Computed values

Ni3Co3Fe2 (space group P4mm, No. 99); MS2 (remark: doubtful: it includes the strain energy of another functional's geometry); formation energy: -0.08 eV/atom
half-Heusler NiHfSi, at 8 GPa; HSE06; calculated smallest direct gap: 1.584 eV
sodium iodide (space group Fm-3m, No. 225), +1% equibiaxial strain in (111); PBE; electron effective mass: 0.28 m_e
gallium antimonide (space group F-43m, No. 216), at the lattice parameters of InSb; PBEsol; shear modulus (Hill average): 22.09 GPa; Young's modulus (Hill average): 46.47 GPa; elastic constant C11: 41.89 GPa; elastic constant C12: 4.99 GPa; elastic constant C44: 24.90 GPa; Poisson's ratio (Hill average): 0.052 [observed: unstrained GaSb (sphalerite, F-43m): Young's modulus = 76 GPa, Poisson's ratio = 0.3; unstrained GaSb (zincblende, F-43m): shear modulus = 35.4 GPa (isotropic polycrystal average)]
Cu6Cl5I (space group Cmmm); PET-OMat-S (machine-learned potential) (remark: without LO-TO splitting); highest zone-center phonon: 225 cm-1
BiAlSr2O6 (space group P4/mmm, No. 123); PBE (remark: doubtful); density of states within about 0.2 eV of the Fermi level: 0.076 states/eV per atom
MoWSiN (space group Pmm2, No. 25); PET-MAD-S 1.6 (machine-learned potential) (remark: without LO-TO splitting); highest zone-center phonon: 556 cm-1
ZnPb3S4 (space group R-3m, No. 166); PBEsol; formation energy: -0.50 eV/atom
NiZr2 (space group I4/mcm, No. 140); PBEsol; volume: 17.7 Å³/atom [observed: volume = 18.32 Å³/atom (diffraction)]
Zn2STe (space group P3m1), +3.38% shear strain between [1-100] and [11-20]; LDA (remark: doubtful: the gap is so narrow that the bands may be inverted); electron effective mass: 0.11 m_e
SiGe (space group Pmm2, No. 25), -1.5% equibiaxial strain in (001); GFN1-xTB (tight binding); lowest optical phonon at the zone centre (negative if imaginary): 57.88 cm⁻¹
3C-barium ruthenate, at 2 GPa; r2SCAN (remark: doubtful); magnetic moment: 0.46 μB/atom [observed: BaRuO3 (3C cubic perovskite, Pm-3m) at ambient pressure: saturation moment per atom = 0.16 μB]